DFT results

Within LAK, tetragonal EuIr2Si2 (I4/mmm, no. 139) is found to have a formation energy of -1.00 eV/atom.

Within CAM-B3LYP, defect chalcopyrite ZnGa2S4 (single point on the r2SCAN geometry) is found to have a calculated band gap of 6.25 eV.

chalcopyrite CuGaTe2 (I-42d, no. 122) was studied in AM05, where its volume equals 27.0 Å³/atom.

As measured, NbCr2 (Fd-3m) has a formation enthalpy of -5 kcal/mol (298 K). C15 NbCr2 (Fd-3m, no. 227) was studied in r2SCAN, where its formation energy equals 0.15 eV/atom.

When CuFeO2 (R-3m) is measured, a = 3.04, c = 17.12 Å (F5_1 type). delafossite CuFeO2 (R-3m) was studied in PBE+U, where its lattice constant a equals 3.091 Å and its lattice constant c equals 17.214 Å.

triclinic Tl4Ta2S11 (P-1, no. 2) was studied in HSE06, where its lattice constant a equals 8.229 Å, its lattice constant b equals 9.215 Å, its lattice constant c equals 13.336 Å, its cell angle α equals 71.91 degrees, its cell angle β equals 88.77 degrees and its cell angle γ equals 84.14 degrees.

Experimentally, Ge (Fd-3m) has a longitudinal speed of sound of 5.18 km/s (293 K), a transverse speed of sound of 3.1 km/s (293 K) and a Debye temperature of 374 K (diamond, 300 K). Within BLYP, diamond-cubic Ge is found to have a longitudinal speed of sound of 4.61 km/s, a transverse speed of sound of 2.92 km/s and a Debye temperature of 323 K.

Within r2SCAN+rVV10, β-K2SO4-type Ba2SiO4 is found to have a calculated least direct gap of 5.41 eV.

As measured, YFe2 (Fd-3m) has an ordered moment of 1.77 μB (MgCu2 type, for Fe). Within PBE, C15 YFe2 is found to have a spin moment of Y of 0.33 μB and a spin moment of Fe of 1.95 μB.

Measurements on MgO (Fm-3m) find a shear modulus of 130.8 GPa (periclase, 298 K), a Young's modulus of 310 GPa (ceramic, 298 K), a Poisson's ratio of 0.18 (rock salt, 293 K), a C11 of 294 GPa (cubic) and a C12 of 95.1 GPa (periclase, single crystal, 298 K). periclase (MgO) was studied in SCAN, where its isotropic shear modulus equals 139 GPa, its isotropic Young's modulus equals 331 GPa, its isotropic Poisson's ratio equals 0.185, its elastic constant C11 equals 327 GPa, its elastic constant C12 equals 99.1 GPa and its elastic constant C13 equals 99.1 GPa.

BaSn2S5 (Pccn) was studied in r2SCAN0, where its formation energy equals -1.05 eV/atom.

monoclinic Tl2Hg3Te4 (C2/c, no. 15) was studied in HSEsol, where its formation energy equals -0.26 eV/atom.

In experiments on CoCO3 (R-3c), the bulk modulus is 125 GPa (calcite structure, powder, 300 K, high-pressure energy-dispersive XRD). calcite-type CoCO3 was studied in RPBE, where its bulk modulus equals 98 GPa.

In experiments on Nb5Ga3 (I4/mcm), the volume is 16.78 Å³/atom (diffraction). Within BEEF-vdW, tetragonal Nb5Ga3 (I4/mcm, no. 140) is found to have a volume of 17.1 Å³/atom.

Within PBE, cubic Ce3Pd3Bi4 (I-43d, no. 220) is found to have a longitudinal speed of sound of 3.34 km/s, a transverse speed of sound of 1.77 km/s and a Debye temperature of 200 K.

Within r2SCAN+rVV10, NZP-type RbTi2(PO4)3 is found to have an isotropic shear modulus of 61.7 GPa, an isotropic Young's modulus of 159 GPa, an isotropic Poisson's ratio of 0.292, an elastic constant C11 of 176 GPa, an elastic constant C12 of 72.8 GPa and an elastic constant C13 of 112 GPa.

In the lab, Cd4As2I3 (Pa-3) shows a = 12.993 Å (single crystal, X-ray diffraction). Within LAK, cubic Cd4As2I3 (Pa-3, no. 205) is found to have a lattice constant a of 13.444 Å.

In experiments on Ba2MgWO6 (Fm-3m), the static permittivity is 20 (perovskite, ceramic, microwave frequency). cubic double perovskite Ba2MgWO6 was studied in r2SCAN, where its static dielectric constant equals 20.7.

In the lab, CaF2 (Fm-3m) shows a zone-centre LO phonon of 472 cm⁻¹ (fluorite, 80 K). CaF2 (Fm-3m) was studied in BLYP, where its highest phonon at Γ with LO-TO splitting equals 443 cm⁻¹ and its LO phonon at Γ equals 443 cm⁻¹.

When BiSBr (Pnma) is measured, the formation enthalpy is -168 kJ/mol (give or take 0.02, at 298 K, from decomposition pressures). Within BLYP, demicheleite-(Br) (BiSBr) (Pnma) (remark: it relaxed far from the starting structure) is found to have a formation energy of -0.54 eV/atom.

When Cu2O(SO4) (C2/m) is measured, the formation enthalpy is -223.8 kcal/mol (single crystal, 298 K). dolerophanite (Cu2O(SO4)) was studied in rVV10, where its formation energy equals -0.99 eV/atom.

As measured, Cd (P63/mmc) has a = 2.96, c = 5.63 Å (hexagonal). hcp Cd was studied in revPBE+D3, where its lattice constant a equals 2.987 Å and its lattice constant c equals 5.386 Å.

Within OFR2, theta-CuAl2 is found to have an elastic constant C33 of 211 GPa, an elastic constant C44 of 23.8 GPa and an elastic constant C66 of 46.1 GPa.

In experiments on BaIn2O4 (P21/c), the volume is 14.68 Å³/atom (diffraction). monoclinic BaIn2O4 (P21/c, no. 14) was studied in revTPSS, where its volume equals 14.9 Å³/atom.

When Lu2O3 (Ia-3) is measured, the shear modulus is 69.31 GPa (Mn2O3 type, polycrystal, 293 K, 96% dense, resonance), the Young's modulus is 204 GPa (powder, sonic resonance) and the Poisson's ratio is 0.287 (polycrystal, 95.7% dense, 293 K, sonic resonance). C-type Lu2O3 was studied in PBE, where its isotropic shear modulus equals 69.4 GPa, its isotropic Young's modulus equals 180 GPa, its isotropic Poisson's ratio equals 0.297, its elastic constant C11 equals 228 GPa, its elastic constant C12 equals 108 GPa and its elastic constant C13 equals 108 GPa.

Experimentally, C (Fd-3m) has a smallest direct gap of 7.4 eV (diamond, single crystal, 300 K, type IIa, optical). Within r2SCAN0, diamond (C) is found to have a calculated least direct gap of 7.91 eV.

Within rVV10, hexagonal Sc5Sn3 (P63/mcm, no. 193) is found to have a net magnetic moment of 0.00 μB/atom.

perovskite KCoF3 (Pm-3m) was studied in r2SCAN+D4 (remark: the highest polar mode's), where its TO phonon at Γ equals 445 cm⁻¹.

monoclinic NdPO4 was studied in BLYP, where its elastic constant C33 equals 146 GPa, its elastic constant C44 equals 50.2 GPa and its elastic constant C66 equals 48.0 GPa.

As measured, ZnFe2O4 (Fd-3m) has a C44 of 75.9 GPa (single crystal, 0 K, ultrasound velocity). Within PBE+U, normal spinel ZnFe2O4 is found to have an elastic constant C33 of 222 GPa, an elastic constant C44 of 83.3 GPa and an elastic constant C66 of 83.3 GPa.

Within vdW-DF-cx, O'3-NaNiO2 (C2/m, no. 12) is found to have a net magnetic moment of 0.25 μB/atom.

When CaSiN2 (Pbca) is measured, the volume is 12.11 Å³/atom (150 K, diffraction). orthorhombic CaSiN2 was studied in HSE06+D3, where its volume equals 11.7 Å³/atom.